Calculated properties

Crystal & Space group & System & Method & Theoretical band gap [eV] & measured \\
\hline
Ti$_3$Pt$_3$Ge$_2$Si & Imm2, orthorhombic & ε$_{biax}$ = -1.6% in the (001) plane & SCAN & 1.09 & - \\
Bi₂SnMg & I4̄2d & 1.5 GPa & mBEEF & 0.00 & - \\
VPt$_5$Ag$_2$ & I4/mmm, tetragonal & - & DFT-HSE06 & 0.00 & - \\
TiZrO4 & C2/m & - & DFT-r2SCAN & 3.56 & TiZrO4 (alloy, Pbcn): band gap 3.65 eV (diffuse reflectance at room temperature) \\
NiCo4 & I4/mmm & on the lattice of NiCu4 & DFT-r2SCAN & 0.00 & - \\
CaK$_2$I$_4$ & C2/m, monoclinic & - & evGW0@r2SCAN & 6.27 & - \\
Ta$_5$Re$_3$ & P4/mmm, tetragonal & - & DFT-HSE06 & 0.00 & - \\
Mg$_2$Cd$_8$S$_6$TeSe$_3$ & Pm, monoclinic & 4 GPa & DFT-PBEsol & 0.79 & - \\
NaLaIn₂I₆ & R3 & -4.5% strain applied along the [0001] axis & DFT-HSE06 & 3.51 & - \\
Li$_3$Mg & I4/mmm, tetragonal & - & DFT (LDA) & 0.00 & - \\
barium iridate & P6$_3$/mmc, hexagonal & - & WC & 0.00 & BaIrO3 (9R, C2/m): optical gap 0.15 eV (single crystal, approximate, gap opening below the 180 K magnetic transition) \\
Mg2HgZnS4 & P3m1 & - & DFT-PBEsol & 1.11 & - \\
alumina & P6$_3$/mmc, hexagonal & - & LC-ωPBE & 11.95 & Al2O3 (phase not stated): band gap 8.8 eV \\
NbMoWReSe8 & Pmm2 & +1.5% biaxial strain in the (010) plane & DFT-r2SCAN & 0.00 & - \\
Sc$_2$O$_2$Se & P$\bar{3}$m1, trigonal & - & DFT-PBEsol & 0.98 & - \\
CsRbNa2Cd2O4 & C2 & -1.2% biaxial strain in the (001) plane & DFT-HSE06 & 2.67 & - \\